Computed values

Calculations on MnFe2 (#164) with DFT-LDA yield an average volume per atom of 9.8 Å3/atom.
Calculations on a sheet of MoTe2 with DFT (PBEsol) yield a conduction band minimum below the vacuum level of 3.75 eV.
With AM05, we obtain for Cs2Zn3N2Te (#191) a harmonic average of the effective mass of holes over crystal directions of 0.590 m0.
With DFT (PBEsol), we obtain for ReFe2Si (Fm-3m) (on the lattice of MnFe2Si) a density of electronic states g(E) within roughly 0.2 eV on either side of the Fermi level of 0.727 states/eV per atom, an average Fermi velocity of 2.988 10⁵ m/s, a spin polarization near the Fermi level of 61.88 %, a largest local magnetic moment (spin contribution) of 1.120 Bohr magnetons, a Drude ħω_p (rms average over x, y and z) of 4.718 eV and a (ρλ)_avg over directions of 8.851 10⁻¹⁶ Ω m².
With r2SCAN meta-GGA, we obtain for Sn5Si3 (Cm) (+0.75% shear strain between [010] and [001]) an elastic strain energy of 0.185 meV atom⁻¹ and a shear stress of 0.274 GPa.
With PBE+D4, we obtain for InBNSb (R3m) (+0.75% uniaxial strain along [11-20]) a density of electronic states g(E) within roughly 0.2 eV on either side of the Fermi level of 0.125 states/eV per atom.
Calculations on InGaCdO4 (#160) with DFT (PBEsol) yield a calculated band gap of 0.65 eV.
With DFT (PBE), we obtain for ZrNbN2 (#227) a calculated band gap of 0.00 eV.
With r2SCAN meta-GGA, we obtain for RuBN2 (#187) (same cell size and shape as FeBN2) a DOS at E_F of 0.176 states/eV per atom and an average Fermi velocity of 7.661 10⁵ m/s.
Calculations on t-ZrO2 ((001) plane strained biaxially by -0.5%) with DFT (PBEsol) yield an average volume per atom of 11.0 Å3/atom. Measurements on unstrained ZrO2 (P42/nmc) find a volume of 11.16 Å³/atom (diffraction).
With DFT (PBE), we obtain for YSbSe3 (#71) (same cell size and shape as BiSbSe3) a mean NN distance of 2.834 Å and an average of the 6 shortest interatomic distances from the Y site of 2.930 Å.
With DFT (PBE), we obtain for Mn4O3S3 (R32) (+1.5% biaxial strain in the (0001) plane) a relative change in the (0001) interplanar spacing of -1.086 %.